Simulation summary

formula & symmetry & system & method & remark & result & measured \\
\hline
In5NP4 & R3m, rhombohedral & - & GFN1-xTB (tight binding) & - & bulk modulus 66 GPa & - \\
wurtzite boron phosphide & - & (0001)-plane biaxial strain: +0.5% & GFN1-xTB (tight binding) & doubtful & electron effective mass 0.55 m_e & unstrained BP (zincblende, F-43m): electron mass 0.67 m_e (300 K) \\
CdMnTe2 & Cm, monoclinic & - & PBEsol & - & calculated band gap 0.93 eV & CdMnTe2 (alloy, F-43m): band gap 2.2 eV (293 K, optical absorption edge) \\
ordered Rb0.5Li0.5PbCl3 & P4/mmm, tetragonal & at 3 GPa & PBE & - & volume 32.8 Å³/atom & - \\